First-principles data

trigonal Mn2Sb2O5 (No. 164), under 1.5 GPa by rev-vdW-DF2 (remark: doubtful: the average over energy may be far from the value at the Fermi level itself, and can even change the other way) → density of states N(E) averaged over approximately E_F ± 0.2 eV 0.126 states/eV per atom, spin polarization ratio near the Fermi energy 63.53 %
Cd3Be3SSe5 (P3m1) by MACE-MPA-0+D3(BJ) (machine-learned potential) → formation enthalpy -0.60 eV/atom
rhombohedral Mn2IrBa3O9 (No. 160) by PBE (remark: doubtful) → density of states N(E) averaged over approximately E_F ± 0.4 eV 0.303 states/eV per atom, spin polarization ratio near the Fermi energy -44.58 %
fluorite-type CoSi2 (Fm-3m), +1.5% biaxial strain in the (001) plane, other dimensions held by LDA (VWN) → density of states N(E) averaged over approximately E_F ± 0.2 eV 0.366 states/eV per atom, average Fermi velocity 7.154 10⁵ m/s
hexagonal ZnSnS2 (No. 187) by PW91 (remark: doubtful: it includes the strain energy of another functional's geometry) → formation enthalpy -0.40 eV/atom
Hf5Ga3 (P63/mcm), -1.2% biaxial strain in the (0001) plane by PBEsol → volume 18.7 A^3/atom; vs expt.: unstrained Hf5Ga3 (P63/mcm): volume 19.48 Å³/atom (diffraction)
trigonal MoNbSe3Te (No. 156) by LDA → density of states N(E) averaged over approximately E_F ± 0.2 eV 0.704 states/eV per atom
hexagonal Cr3Co2O8 (No. 186) by PBE+U → maximum local spin moment 2.680 Bohr magnetons